DFT results

| Compound | Symmetry | System | Theory | Remark | Result | lab value |
|---|---|---|---|---|---|---|
| dicobalt boride (Co₂B) | I4/mcm | - | WC | - | density of states within about 0.2 eV of the Fermi level 1.051 states/eV per atom; spin polarisation near the Fermi level -49.16 %; largest spin moment on one atom 0.950 μB | ordered moment 0.81 μB (single crystal, for Co, magnetometry) |
| Ti₄CN₃ | P4/mmm | - | WC | - | density of states within about 0.2 eV of the Fermi level 0.379 states/eV per atom | - |
| AlB2-type Al₂Th | - | - | BLYP | - | density of states within about 0.2 eV of the Fermi level 0.253 states/eV per atom; mean Fermi velocity 4.011 10⁵ m/s | - |
| MnP-type vanadium monosulfide | - | - | GGA-PBEsol | - | density of states within about 0.2 eV of the Fermi level 0.939 states/eV per atom | - |
| β-cobalt | - | (001)-oriented surface, 10.4 Å thick layer | PW91 | - | density of states within about 0.2 eV of the Fermi level 1.103 states/eV per atom; spin polarisation near the Fermi level -74.05 %; largest spin moment on one atom 1.837 μB | - |
| InZn₂LaAs | P4/nmm | (100)-oriented surface, 7.1 Å thick layer | GGA-PBE | - | density of states within about 0.2 eV of the Fermi level 0.518 states/eV per atom | - |
| Sn₄Pd | Ccce | (001)-oriented surface, 9.6 Å thick layer | r²SCAN | - | density of states within about 0.2 eV of the Fermi level 0.444 states/eV per atom | - |
| YbZrSi2 | Amm2 | - | GGA-PBE | doubtful | density of states within about 0.2 eV of the Fermi level 0.506 states/eV per atom; mean Fermi velocity 3.922 10⁵ m/s | - |
| NbScSi₄ | F222 | (110)-oriented surface, 6.4 Å thick layer | GGA-PBEsol | - | density of states within about 0.2 eV of the Fermi level 0.682 states/eV per atom | - |
| TaVC2 | P4/mmm | (110) surface, 10.8 Å film | WC | - | density of states within about 0.2 eV of the Fermi level 0.516 states/eV per atom | - |
| NiPdGe | Pmn2₁ | (100)-oriented surface, 7.8 Å thick layer | r²SCAN | - | density of states within about 0.2 eV of the Fermi level 0.607 states/eV per atom | - |
| ZrTiW2N2 | Amm2 | - | GGA-PBE | doubtful: the cell's symmetry or starting geometry may have kept it from a lower structure | density of states within about 0.2 eV of the Fermi level 0.688 states/eV per atom | - |
| lutetium dihydride (LuH₂) | - | (111) surface slab, ~14 Å thick, outermost H replaced by N | GGA-PBEsol | - | density of states within about 0.2 eV of the Fermi level 0.605 states/eV per atom | - |
| Ni3Al4 | C2/m | (001) surface, 9.1 Å film | GGA-PBEsol | doubtful | density of states within about 0.2 eV of the Fermi level 0.558 states/eV per atom | - |
| silver (Ag) | - | (101̄0) surface slab, ~7 Å thick, outermost Ag replaced by In | WC | doubtful | density of states within about 0.2 eV of the Fermi level 0.296 states/eV per atom | - |
| Sn₈AuPd | C222 | (010)-oriented surface, 5.8 Å thick layer | revPBE | doubtful | density of states within about 0.2 eV of the Fermi level 0.185 states/eV per atom | - |
| titanium monosulfide (TiS) | P6̄m2 | (112̄0)-oriented surface, 11.3 Å thick layer | r²SCAN | - | density of states within about 0.2 eV of the Fermi level 0.560 states/eV per atom | - |
| MoGeSi | I4mm | (110)-oriented surface, 4.6 Å thick layer | GGA-PBEsol | - | density of states within about 0.2 eV of the Fermi level 0.755 states/eV per atom | - |
| CuNi₂Ir | Pmmm | - | GGA-PBE | - | density of states within about 0.2 eV of the Fermi level 1.378 states/eV per atom; mean Fermi velocity 2.104 10⁵ m/s; spin polarisation near the Fermi level -10.80 %; largest spin moment on one atom 0.312 μB; shear modulus (Hill average) 87.56 GPa; Young's modulus (Hill average) 230.5 GPa | - |
| Ga₃Zr | I4/mmm | (100)-oriented surface, 5.9 Å thick layer | GGA-PBE | - | density of states within about 0.2 eV of the Fermi level 0.611 states/eV per atom | - |
| CdAgSb₃ | I4mm | - | DFT-LDA | - | density of states within about 0.2 eV of the Fermi level 0.415 states/eV per atom | - |
| niobium diselenide (NbSe₂) | P6₃/mmc | 2D sheet, layer number N = 1 | rev-vdW-DF2 | - | density of states within about 0.2 eV of the Fermi level 0.704 states/eV per atom | - |
| gallium antimonide (GaSb) | I4̄m2 | - | PBE+D3(BJ)+SOC | - | density of states within about 0.2 eV of the Fermi level 0.405 states/eV per atom; mean Fermi velocity 11.73 10⁵ m/s | - |
| CrB-type calcium monosilicide | Cmcm | (100)-oriented surface, 6.7 Å thick layer | GGA-PBEsol | - | density of states within about 0.2 eV of the Fermi level 0.771 states/eV per atom | - |